crystal; symmetry; system; method; volume [Å³ per atom]; experimental value
MgZnCo4O8; F-43m; -; SevenNet-0+D3(BJ) (machine-learned potential); 9.5; -
Hf2Zr2NbN5; R3m; -; r²SCAN; 11.6; -
ordered GaP₀.₂₅Sb₀.₇₅; P4̄3m, no. 215; -; PBE; 27.5; -
calcium lead telluride (CaPbTe₂); P4/mmm, no. 123; -; optB88-vdW; 34.5; -
B-Ta2O5; C2/c; -; r²SCAN; 12.0; Ta2O5 (Pmmm): volume = 12.73 Å³/atom (diffraction)
Ni-Al compound Ni₃Al₄; C2/m, no. 12; ε_[100] = -0.8%, uniaxial; EAM (force field); 13.9; -
Li-Hg-Bi compound Li₂HgBi; F4̄3m, no. 216; -; r2SCAN+SOC; 22.9; -
niobium vanadium oxide (NbVO₅); Cm, no. 8; under an applied pressure of 16 GPa; PBE; 12.2; -
tin carbide (SnC); P6̄m2, no. 187; -; r²SCAN; 14.4; -
barium iron niobium oxide (Ba₂FeNbO₆); P4/mmm, no. 123; -1.5% (001) biaxial strain; CHGNet 0.3.0 (machine-learned potential); 13.8; -
Zn5Se4Te; I-4m2; -; PBEsol+D3(BJ); 22.7; -
ordered Ge₂.₅Si₀.₅N₄; Pm, no. 6; -; MACE-MPA-0 (machine-learned potential); 12.3; -
GaAl2PAs2; P3m1; -; PBEsol; 22.0; -
Gd-Pd compound GdPd; Cmcm, no. 63; ε_[010] = -1%, uniaxial; PBEsol; 22.0; unstrained GdPd (Cmcm): volume = 22.41 Å³/atom (diffraction)
vanadium chromium thallium oxide (V₂Cr₂TlO₁₀); C2/m, no. 12; -; PBE+U; 13.9; -
ordered HgS₀.₅Se₀.₅; P4̄m2, no. 115; -; PET-MAD-S 1.6 (machine-learned potential); 27.9; -